Within SCC-DFTB (tight binding), fcc Ag ((111) in-plane biaxial strain of +1.5%, no out-of-plane cell relaxation) is found to have an electronic density of states near the Fermi level (within about 0.2 eV) of 0.345 states/eV per atom, a Fermi-surface average of vF of 11.53 10⁵ m/s, an E_strained − E_unstrained of 6.040 meV per atom and an average in-plane stress (tensile positive) of 3.270 GPa.
Within PBEsol, trigonal Ba₃Fe₂GeO₉ (P3̄m1) (same cell size and shape as Ba₃Fe₂SnO₉) is found to have an electronic density of states near the Fermi level (within about 0.4 eV) of 0.228 states/eV per atom, a spin polarization near EF of 5.98 % and a largest atomic spin magnetic moment of 3.129 Bohr magnetons.
orthorhombic ordered SrTe₀.₂₅Se₀.₇₅ (Imma) was studied in r2SCAN, where its CBM effective mass equals 0.38 m_0.
Pb3SnS4 (C2/c) (-1.5% uniaxial strain along [001]) was studied in HSE06, where its theoretical direct band gap equals 0.358 eV, its E_strained − E_unstrained equals 1.255 meV per atom and its applied uniaxial stress (σ > 0 for tension) equals -1.019 GPa.
orthorhombic NiPt (Amm2) (uniaxially strained by -0.5% along [001]) was studied in WC, where its electronic density of states near the Fermi level (within about 0.2 eV) equals 1.680 states/eV per atom, its spin polarization near EF equals -66.58 % and its largest atomic spin magnetic moment equals 0.824 Bohr magnetons. Experiment gives unstrained Ni0.5Pt0.5 (alloy, Fm-3m) an ordered moment of 0.28 μB (for Ni, magnetic diffuse neutron scattering).
monoclinic Pb₂V₃O₈ (C2/m) was studied in r2SCAN, where its magnetic moment per atom equals 0.23 μB/atom.
Within BEEF-vdW, tetragonal CO₂ (P4₂/mnm) (at a pressure of 4 GPa) is found to have a Hill-averaged shear modulus GH of 6.34 GPa, an isotropic Young's modulus in the Voigt–Reuss–Hill (VRH) scheme of 17.64 GPa, an elastic stiffness c11 of 28.88 GPa, an elastic stiffness c12 of 27.36 GPa and an elastic stiffness c13 of 23.09 GPa. As measured, CO2 (solid, Pa-3) at ambient pressure has a Young's modulus of 13.12 GPa (80 K).
Within TASK, Rb2TeBr2Cl2I2 (C2/m) (-3% uniaxial strain along [010]) is found to have a theoretical direct band gap of 2.864 eV.
tetragonal Mg₃Pd₄Al (I4/mmm) was studied in r2SCAN, where its theoretical energy gap equals 0.00 eV.
Within vdW-DF-cx, monoclinic Fe₅Ge₂ (C2/m) (non-spin-polarized) (remark: doubtful: it includes the strain energy of another functional's geometry) is found to have an energy relative to the ferromagnetically initialized state of 129.8 meV per Fe atom.
Within PET-MAD-S 1.6+D3(BJ) (machine-learned potential), orthorhombic YAuSnS₃ (Cmcm) (remark: without LO-TO splitting) is found to have a highest phonon wavenumber at q = 0 (without LO–TO splitting) of 351 1/cm.
Within N12, CoB2O4 (C2/c) (spins up-down-up-down) is found to have a magnetic moment per atom of 0.00 μB/atom.